Simulation summary

Compound, Space group, System, Theory, Remark, Calculated band gap [eV], experiment
L10 CoPt, P4/mmm, "(110) surface, 3.8 Å film", PBEsol, -, 0.00, "bulk CoPt (phase not stated): band gap 0 eV (metallic, no gap)"
trigonal F6 Ti1 Tl2, P-3m1, -, HSE06, -, 4.79, -
rhombohedral O3 Sc2, R3m, "(11-20) slab, 10.2 Å film", HSE06, -, 4.86, "bulk O3 Sc2 (cubic, Ia-3): band gap 6.0 eV"
rhombohedral Al1 In1 P1 Sb1, R3m, "(11-20) slab, 4.3 Å film", r2SCAN, -, 1.96, -
S1 Sc1, -, "thin film exposing the (110) face, about 11 Å thick, with In for the outermost Sc", PBEsol, -, 0.00, -
Mg1 O2 Zn1, -, "thin film exposing the (001) face, about 11 Å thick", HSE06, -, 2.98, -
marcasite-type RuSb2, -, "(010) slab, 16.7 Å film", HSEsol, "doubtful: the step to a band edge, which was taken from another method's bands, may not hold here", 0.27, "bulk RuSb2 (marcasite, Pnnm): band gap 0.29 eV (single crystal, electrical resistivity)"
orthorhombic Hf2 O8 Ti1 Zr1, C222, -, LDA, -, 2.88, -
tetragonal Ge1 O4 Sn1, I41/a, "(001) slab, 8.0 Å film", PBE, -, 1.34, -
orthorhombic Sc1 Si4 Zr3, Imm2, "(100) slab, 9.5 Å film", LDA, -, 0.00, -
Al3BN4, P-6m2, -, SCAN, -, 2.27, -
orthorhombic As1 In4 P3, Amm2, -, PBE0@PBE, -, 1.48, -
cuprite Cu2O, -, -, PBE+D3(BJ), -, 0.56, "band gap 2.17 eV (300 K, direct)"
MgCdCr4Se8, F-43m, -, B3LYP, -, 1.91, -
orthorhombic Al4 As5 Ga1, Imm2, -, HSE06@PBE, -, 2.07, -
rhombohedral Pd1 Pt1 S1 Te1, R3m, -, rev-vdW-DF2, -, 0.00, -